First-principles data

compound; space group; system; functional; remark; result; observed
gaseous In(AsH3)⁺; -; singlet, cation of: (arsine)indium; ωB97X-D3(BJ); -; "Hirshfeld charge on the In atom 0.69 e; Hirshfeld charge on the arsine ligand 0.31 e"; -
gas-phase dissociation IrH(chd) → Ir(chd) + H; -; chd: 1,3-cyclohexadiene; r2SCAN-D4//ωB97X-D3(BJ); not checked against measurements; bond dissociation energy at 0 K 3.72 eV; -
the aqueous equilibrium [V(OH)2(H2O)4]⁺ ⇌ [V(OH)3(H2O)3] + H⁺; -; -; ωB97M-V/SMD//B3LYP-D4 with no outer waters and a literature proton hydration energy; "this method missed its lab check; the method's mean absolute error on like measurements is 4.1 log units"; "pKa at 25 °C 6.7; standard Gibbs energy of reaction at 25 °C 38.4 kJ/mol"; -
(Li, Zr)-codoped w-GaN with Li on 4.17% and Zr on 8.33% of cation sites; -; zero pressure, one Ga42Zr4Li2N48 SQS; DFT (LDA); not checked against measurements; electromechanical coupling kt² 3.5 %; -
CoSi; P2_13; unsupported 1.1-nm-thick nanosheet with (100) faces, made, 20-atomic-layer slab, both sides Co/Si-terminated and cleaved 0.87 Å above the next Co/Si plane, top side covered by an ordered O overlayer (5.2 atoms nm⁻²), at 300 K, current parallel to the less conductive in-plane <100> axis; PBEsol on rescaled r2SCAN geometries; not checked against measurements; "ballistic conductance per width 3.50 G₀/nm; ballistic conductance per cross-sectional area 0.247 ×10¹⁵ S/m²; ratio to the bulk's ballistic conductance per area 3.27; ratio to the bulk's conductivity (at the same constant relaxation time) 2.12; share of the ballistic conductance in the majority spin channel 43 %"; -
SrPdGe3; I4mm; -; DFT-r2SCAN; -; "lattice constant a 4.488 Å; lattice constant c 10.255 Å"; a = 4.468 Å (X-ray powder diffraction)
gaseous RhF(OH); -; name: fluoro(hydroxo)rhodium; ωB97M-V//ωB97X-D3(BJ); not checked against measurements; "vertical ionization energy 10.15 eV; adiabatic ionization energy 9.92 eV; vertical electron affinity 2.00 eV; adiabatic electron affinity 2.20 eV; anion vertical detachment energy 2.39 eV"; -
gaseous SiH2(iPr); -; name: dihydrido(isopropyl)silicon; CCSD(T)//ωB97X-D3(BJ); -; adiabatic electron affinity 1.28 eV; -
amorphous phase of In-Ga-Zn-O with 2:2:1 cation stoichiometry; -; O atom (bonded to 3 In and 1 Zn at 2.04 to 2.37 Å), sample 6, generated by quenching, no defect introduced; HSE06 on r2SCAN geometries; "such values missed their lab check; a learned potential made the glass"; quadrupole coupling C_Q of ¹⁷O -5.33 MHz; -
gaseous NHF2; -; name: difluoroamine; CCSD(T)//ωB97X-D3(BJ); not checked against measurements; "adiabatic ionization energy 11.26 eV; adiabatic electron affinity (the anion is in loosely held pieces) 1.88 eV; anion vertical detachment energy (the anion is in loosely held pieces) 4.39 eV"; -
amorphous phase of In-Ga-Zn-O with 2:1:2 cation stoichiometry; -; "O atom (bonded to 1 In, 1 Ga and 1 Zn; 2.60 Å from the defect) at interstitial H (charge -1; as a hydroxyl; nearest metals Zn at 2.6 Å, In at 2.7 Å, In at 2.7 Å, Zn at 2.9 Å and In at 2.9 Å)"; HSE06 on r2SCAN geometries; "such values missed their lab check; a learned potential made the glass; it may ionize in a larger cell; metals trap two of the electrons, and in HSE06 such forms are almost never as stable as charge +1"; quadrupole coupling C_Q of ¹⁷O 4.94 MHz; -
non-crystalline HfO2 with 6.7 surface OH groups per square nanometer; -; "reaction O-H* + HfCp(NMe2)3 → O-Hf(C5H5)(NMe2)2* + HNMe2 (HfCp(NMe2)3 = (cyclopentadienyl)tris(dimethylamido)hafnium) at a full inhibitor layer of methanesulfonic acid (bound by MeSO3H + OH* → CH3SO3* + H2O; 4.2 per nm²), less one molecule per cell,, cell footprint 1.19 nm², gas pressure set to 10 Pa"; transition-state theory on r2SCAN+rVV10; "not checked against measurements; a spectator ligand has slipped on or left its metal; an unconfirmed saddle; one patch of a glass that a learned potential made; the reference layer relaxed to a lower form; with estimated vibrations"; "log10 of the net rate per site in s⁻¹, ignoring competing reactions (150 °C) -16.9; log10 of the net rate per site in s⁻¹, ignoring competing reactions (250 °C) -15.1; log10 of the net rate per site in s⁻¹, ignoring competing reactions (350 °C) -13.9"; -